DFT results

| compound | symmetry | method | remark | result | measured |
|---|---|---|---|---|---|
| BaAgCl₆ | R3̄m | HSE06 | - | volume 26.7 Å^3/atom | - |
| Te | C2 | PET-OMAD-S (machine-learned potential) | - | volume 31.8 Å^3/atom | Te (P3121): volume = 33.94 Å³/atom (diffraction) |
| KPdO6Br | P312 | sX-LDA | - | theoretical electronic band gap 3.32 eV | - |
| BaPdZn2Si | I4mm | PBEsol | without LO-TO splitting | highest optical phonon frequency at Γ 285 cm^-1 | - |
| PdPtS₄Cl₄ | P1̄ | HSE06+D3(BJ) | - | theoretical electronic band gap 0.42 eV | - |
| K2PbF2Cl2 | I4/mmm | r2SCAN | - | volume 26.5 Å^3/atom | - |
| BaO₄ | C2/c | r2SCAN | - | formation energy per atom -1.11 eV per atom | - |
| MgGa₂GeN₄ | I4̄2m | HSE06 | - | theoretical electronic band gap 3.44 eV | - |
| DyPdBi | F4̄3m | HSEsol | not the ground state | volume 24.0 Å^3/atom | - |
| Ba₂La₂O₂Se₂S | C2/m | PBEsol | - | bulk modulus B 48 GPa | - |
| Nb4Mo3Ni | Pmmm | LDA | - | average DOS within approximately ±0.2 eV of the Fermi level 0.944 states/eV per atom | - |
| Al6NP5 | P3m1 | PET-MAD-S 1.6 (machine-learned potential) | without LO-TO splitting | highest optical phonon frequency at Γ 713 cm^-1 | - |